DFT results

PBE+D3 gives Cu3PS4 (Pmn21) a cell length a of 7.164 angstrom, a unit-cell edge length b of 6.255 angstrom and a unit cell dimension c of 6.015 angstrom. Experimentally, it has a = 7.289, b = 6.334, c = 6.083 Å (single crystal, 296 K, single-crystal XRD, on the paper's own axes). vdW-DF-cx predicts that monoclinic ZrCl4 (P2/c) has a cell length a of 6.413 angstrom, a unit-cell edge length b of 7.528 angstrom, a unit cell dimension c of 6.212 angstrom and a lattice angle β of 107.88 deg. Experimentally, it has a = 6.361, b = 7.407, c = 6.256 Å (X-ray diffraction, on the paper's own axes).